Formula  Symmetry  Case  Theory  Remark  Result  measured
LaTaO4  C2/c  -  r²SCAN  -  shear modulus 60 GPa; Young's modulus 157 GPa  -
Na3Ba4AgTe3SeF4  Cm  -  r²SCAN+rVV10  -  net magnetic moment 0.00 μB/atom  -
TiGeSb6Te12  P3m1  -  r²SCAN+rVV10  -  density 6.08 g/cm³; cohesive energy 3.00 eV/atom  -
ScZrMnAl3  R3m  -  r²SCAN  -  shear modulus 84 GPa; Young's modulus 196 GPa  -
Cd2InGaGe2N6  Pna21  -  r²SCAN  -  net magnetic moment 0.00 μB/atom  -
TaNbAu  P4/nmm  -  GGA-PBEsol  -  shear modulus 57 GPa; Young's modulus 158 GPa  -
La18OTe35  Pm  (001) facet  r²SCAN  -  adsorption energy of whole NH3 in r2SCAN -1.11 eV  -
Ca2As7I  P213  -  r²SCAN  -  net magnetic moment 0.00 μB/atom  -
Ho8Ir7Si  Pm-3m  -  r²SCAN  -  density 14.20 g/cm³; energy above competing phases 111 meV/atom; states at Fermi level 0.41 per eV per atom  -
Ga4GeSiTe4  P3m1  -  HSE  -  calculated least direct gap 1.17 eV; calculated band gap with spin-orbit coupling 0.86 eV  -
Mg4UON4  I4/m  -  r²SCAN  -  formation energy -1.57 eV/atom  -
CsTi15N18  P-31m  -  r²SCAN  -  formation energy -1.73 eV/atom  -
GeAs  C2/m  -  HSE  -  calculated least direct gap 1.89 eV; calculated band gap with spin-orbit coupling 1.72 eV  GeAs (monoclinic layered, C2/m): band gap = 0.8 eV (single crystal, 77 K, scanning tunnelling spectroscopy)
CaPb2S3  C2/m  -  r²SCAN+rVV10  -  shear modulus 34 GPa; Young's modulus 87 GPa  -
Ti8C7N  Fm-3m  (100) surface, slab: large  r²SCAN  -  adsorption energy of H by r2SCAN -0.36 eV  -
K2GeAs2  Ibam  -  HSE  -  calculated band gap 1.58 eV  -
Zr6GeSb  P-4  (001) facet  r²SCAN  -  work function 3.29 eV  -
TaW  Cmmm  -  r²SCAN+rVV10  -  elongation of the equilibrium shape 1.02; flatness of the equilibrium shape 1.02; mean surface energy of the equilibrium shape 3.47 J/m²; formation energy of a 5 nm particle 0.395 eV per atom; sphericity of the equilibrium shape 0.95  -
Hf26N35  C2/m  (100) facet  r²SCAN  -  work function 4.93 eV  -
CuAlS2  P3m1  (10-10) surface  r²SCAN+rVV10  may be polar  surface energy 0.71 J/m2  -
Ba4Y3F17  R-3  -  HSE  -  calculated band gap 8.59 eV  -
Pd3Pb2S2  R-3m  compare: structure  RPBE  -  volume in RPBE 22.42 Å³ per atom; formation energy in RPBE -0.387 eV per atom  -
ScInO3  R3c  -  r²SCAN  -  net magnetic moment 0.00 μB/atom  -
Pd2AuPb  P4/mmm  (211) facet  r²SCAN  -  surface energy 0.85 J/m2  -